Calculated properties

crystal; space group; system; functional; remark; result; experiment
chalcopyrite CuAlS2; -; -; PET-MAD-S 1.6 (machine-learned potential); -; mean atomic volume 18.4 Å³ per atom; volume 18.38 Å³/atom (diffraction)
SrCaPCl; P4/mmm; (110) surface, 9.1 Å film; HSE06; -; calculated bandgap energy 1.65 eV; -
NbWS3Se; C2/m; -; vdW-DF-C09; -; calculated bandgap energy 0.00 eV; -
InGaSe2; P63mc; -; PET-MAD-S 1.6+D3(BJ) (machine-learned potential); -; heat of formation -0.65 eV/atom; -
Cu4TiS4; I-42m; (001) surface, 10.7 Å film; PBE; -; ionisation energy 5.57 eV; -
ZrP2(010) surface; Pnma; film 3.5 angstroms in thickness; LDA; -; workfunction 4.72 eV; -
PtAgIrAu3; P4mm; -; PBE; doubtful: it includes the strain energy of another functional's geometry; mixing enthalpy with respect to P4mm PtAg2Au3 and P4mm PtIr2Au3 72.85 meV atom⁻¹; -
MgCdS2; P3m1; -; PBEsol; -; mean atomic volume 24.0 Å³ per atom; -
CdCl2; R-3m; sheet, 2-layer stack; r2SCAN+rVV10; -; ionisation energy 8.34 eV; -
GeSiO4; P-421m; N atom occupying an O lattice site (next to 2 Ge and 1 Si), 3.12% N doping; PBEsol; -; M_tot per cell 1 Bohr magnetons; -
Al6SbP2As3; Cm; -; PBE; -; mean atomic volume 23.6 Å³ per atom; -
KLaTi2O6; Cm; neutral Ti vacancy (site 1 of 2), 30-atom supercell; PBE; -; "mean outward relaxation of the nearest neighbours around the defect 0.146 Å; largest atomic shift in the host crystal 0.386 Å"; -
fcc Pd; -; Fe at a substitutional site, 1/27 substitution; LDA; doubtful; DOS within ~0.4 eV of EF 1.680 states/eV per atom; -
Mg2Hg2ZnTe5; Cm; -; PET-OMat-S (machine-learned potential); without LO-TO splitting; highest optical phonon frequency at Γ 250 cm-1; -
In3GaSe3S; -; Pb atom occupying an In lattice site (next to 1 In, 1 S and 2 Se) in a sheet, 16.7% Pb doping; r2SCAN; -; "thickness between the outermost atoms 5.447 Å; average bond length at the dopant site (4 nearest neighbors) 2.828 Å; change in the in-plane area per atom 2.657 %"; -
Sn3Si3Ge2; P1; -; PBE; -; calculated bandgap energy 0.00 eV; -
Y2ScAlGa4N8; C2/m; -; r2SCAN; doubtful: it includes the strain energy of another functional's geometry; heat of formation -0.93 eV/atom; -
Ru2AlGe; P4/mmm; -; PBE; -; "modulus of rigidity (Hill average) 99.88 GPa; Young's modulus (Voigt–Reuss–Hill average) 259.1 GPa; mixing enthalpy with respect to Pm-3m RuGe and Pm-3m RuAl -31.51 meV atom⁻¹; VRH Poisson's ratio 0.297; polycrystalline longitudinal sound velocity 6.129 km/s; S-wave velocity of the polycrystalline material 3.294 km/s"; -
SnGe3AsS2Cl; Pm; -; HSE06@PBE; -; calculated bandgap energy 0.84 eV; -
C49 TiSi2(001) surface; -; film 9.0 angstroms in thickness; PBEsol; doubtful: it includes the strain energy of another functional's geometry; surface energy γ 1.87 J m⁻²; -
Sn3SSe5; Cm; sheet, 4-layer stack; r2SCAN+rVV10; doubtful; ionisation energy 6.20 eV; -
HfTiSi2; Pmc21; -; SevenNet-0 (machine-learned potential); -; mean atomic volume 16.2 Å³ per atom; -
Al5P3As2(100) surface; Imm2; film 7.9 angstroms in thickness; HSE06@PBE; -; ionisation energy 6.06 eV; -
SnBi; Imm2; neutral Sn vacancy, Sn-rich chemical potentials, 32 atoms per supercell, biaxial ε∥ = +2.4% in (100); r2SCAN; doubtful: it includes the strain energy of another functional's geometry; formation enthalpy 0.21 eV; -